Computed values

compound  symmetry  case  theory  remark  result  expt.
zirconium tungsten silicide ZrW3Si2  Fmm2, #42  -  SCAN  doubtful: it includes the strain energy of another functional's geometry  formation energy -0.17 eV per atom  -
Pt-Au compound PtAu5  P-62m, #189  under uniaxial strain of -2% in the [1-100] direction  r²SCAN  -  density of states within about 0.2 eV of the Fermi energy 0.309 states/eV per atom; axial stress under uniaxial loading (tensile positive) -3.335 GPa  -
Ba-Ca-Rh-Cu compound BaCa3Rh6Cu2  R3m, #160  under uniaxial strain of -1.2% in the [0001] direction  r²SCAN+SOC  -  density of states within about 0.4 eV of the Fermi energy 0.857 states/eV per atom  -
Sc2H2FBr3  P3m1, #156  -  LDA  -  volume per atom 15.5 Å³ per atom  -
Ag2CdSiS3Te  Cm  +1.6% biaxial strain in the (001) plane  HSE  -  theoretical electronic band gap 1.50 eV  -
VWHf2C4  R-3m  -  MACE-MPA-0 (machine-learned potential)  without LO-TO splitting  highest phonon wavenumber at q = 0 (without LO–TO splitting) 672 cm⁻¹  -
cadmium magnesium selenide CdMgSe2  Pmmn, #59  -  HSE  -  optical reflectivity at a wavelength of 589 nm 25.21 %; n(589 nm) 2.989; n(193 nm) 2.356; 193 nm extinction coefficient 1.518  -
BaCaRuGaO6  F-43m, #216  -  HSE  not the ground state  volume per atom 12.0 Å³ per atom  -
BaBiSe2F  P4/nmm, #129  under uniaxial strain of +1% in the [110] direction  GLLB-SC  -  electron effective mass 0.18 m_0  -
InBN2  C2/m, #12  -  r²SCAN+rVV10  doubtful  hole effective mass (harmonic mean over directions) 1.305 m_0  -
Fe-Cu-In compound FeCu12In3  P4/mmm, #123  under uniaxial strain of +3% in the [100] direction  GGA-PBEsol  -  total magnetic moment per atom 0.16 Bohr magnetons per atom  -
Al-In compound AlIn  Pmmn, #59  -  GGA-PBEsol  -  volume per atom 22.3 Å³ per atom  -
cesium magnesium zinc arsenide CsMgZn3As3  Pmm2, #25  -  GGA-PBEsol  -  193 nm extinction coefficient 1.984  -
Ca4P2HBr  R-3m  -  GGA-PBEsol  -  theoretical electronic band gap 1.42 eV  -
calcium platinum oxide CaPtO3  P6_3/mmc, #194  -  HSE  -  theoretical electronic band gap 3.20 eV  -
Pb3ZnS3Se  R3m  -  r²SCAN  -  crystal density 7.329 g cm⁻³; average nearest-neighbor distance ⟨dNN⟩ 2.862 Å; a 4.079 Å; cell parameter along the c axis 40.68 Å; mean bond length between the Zn site and its 6 nearest neighbours 2.681 Å  -
In6S7 (hexaindium heptasulfide)  P2_1/m, #11  -1.5% biaxial strain parallel to (001)  GGA-PBEsol  -  volume per atom 22.2 Å³ per atom  unstrained In6S7 (P21/m): volume = 22.86 Å³/atom (diffraction)
Fe-Pt-Pd compound Fe5Pt6Pd  Cmmm, #65  -  EAM (force field)  -  lowest zone-center optical phonon frequency (negative if imaginary) 73.82 cm⁻¹  -
VNO2F6  Cmmm, #65  -  r²SCAN+D3(BJ)  doubtful  electron effective mass 7.82 m_0  -
C8H12Cl4N4O2V2  P-1, #2  at p = 2 GPa  r²SCAN+rVV10  -  total magnetic moment per atom 0.06 Bohr magnetons per atom  -
C5H12O4  I-4, #82  at p = 4 GPa  DSH  -  theoretical electronic band gap 9.32 eV  -
AgIn3P2Te2  P-4m2, #115  -  SevenNet-l3i5 (machine-learned potential)  -  GH 18.61 GPa; polycrystalline Young's modulus (Hill) 48.81 GPa; elastic stiffness c11 70.86 GPa; elastic stiffness c12 24.02 GPa; elastic stiffness c13 33.10 GPa; elastic stiffness c33 66.04 GPa  -
Ru2PdSi2  P4/mbm  -  r²SCAN  -  formation energy -0.50 eV per atom  -
calcium molybdenum oxide CaMo2O4  I4_1/amd, #141  -  r²SCAN  -  electron effective mass 0.68 m_0  -
barium silver copper selenide BaAgCuSe2  Cmme, #67  -  LDA  -  volume per atom 22.7 Å³ per atom  -
Ba2Ge2AsP3  C2, #5  under uniaxial strain of +0.8% in the [001] direction  rVV10  -  theoretical Eg (direct) 0.803 eV  -
iron cobalt boride FeCo2B  Pnma, #62  (010) plane strained biaxially by +2.4%, remaining dimensions unchanged  GGA-PBEsol  -  density of states within about 0.4 eV of the Fermi energy 0.946 states/eV per atom; spin polarisation in the vicinity of the Fermi level -54.40 %; maximum local spin moment 2.415 Bohr magnetons; E(ε) − E(0) 16.66 meV atom⁻¹; ⟨σ∥⟩ (tension positive) 11.44 GPa  -
Ta-Nb compound Ta2Nb7  C2/m, #12  at p = 6 GPa  r²SCAN+rVV10  -  theoretical electronic band gap 0.00 eV  -
2H-CuAlO2  P63/mmc  +1.5% biaxial strain in the (10-10) plane  r²SCAN  -  E(ε) − E(0) 6.485 meV atom⁻¹; ⟨σ∥⟩ (tension positive) 7.107 GPa  -
SO3  P-421c  at 2 GPa  rev-vdW-DF2  -  electron effective mass 0.76 m_0  -
Ag4Fe2Sn2Se7S  Pm, #6  -  LDA  -  density of states within about 0.4 eV of the Fermi energy 0.441 states/eV per atom; maximum local spin moment 3.028 Bohr magnetons  -
aluminum molybdenum nitride AlMoN2  Pmma, #51  -  SCAN  -  density of states within about 0.2 eV of the Fermi energy 0.371 states/eV per atom  -